First-principles data

MgCN2 in R-3m, +3% uniaxial strain along [0001] by DD-r2SCANH -> calculated minimum vertical band gap 7.357 eV
wurtzite-derived Mg2SbN3, -1.6% uniaxial strain along [001] by LAK -> calculated minimum vertical band gap 2.291 eV
barium disilicide (BaSi2) in P4332, +1.5% uniaxial strain along [001] by HSE06 hybrid DFT -> calculated minimum vertical band gap 0.362 eV, strain-induced change in total energy 1.274 meV/atom, uniaxial stress (tension positive) 1.069 GPa [experiment: BaSi2 (Pnma): smallest direct gap 1.39 eV (film, 500 nm, 295 K, direct absorption edge from photocurrent spectrum)]
Ga2Sr2Si2PN5 in P1 by DFT (PBEsol) -> calculated minimum vertical band gap 2.377 eV
Pb3ZrSr4O12 in P-1, +1.6% biaxial strain in the (010) plane, other dimensions held by optB88-vdW -> calculated minimum vertical band gap 1.303 eV
SnCdAg2S4 in Pm, +4.5% uniaxial strain along [100] by HSE12s -> calculated minimum vertical band gap 0.580 eV
Cd2MgSe2Te in Imm2, on the lattice of MgZn2Se2Te by DFT (PBEsol) -> calculated minimum vertical band gap 1.271 eV
BeCd3S2Se2 in R3m by DSH -> calculated minimum vertical band gap 2.450 eV
MgOBr in C2/m by ωB97X -> calculated minimum vertical band gap 9.893 eV
HfZnLa2O6 in R-3, on the lattice of La2ZnPtO6 by HSE06 hybrid DFT -> calculated minimum vertical band gap 5.905 eV
BaFCl in P4/nmm by DFT (PBEsol) -> calculated minimum vertical band gap 5.225 eV
ordered Al0.5In0.5O in I4mm, +1% uniaxial strain along [110] by HLE17 -> calculated minimum vertical band gap 2.810 eV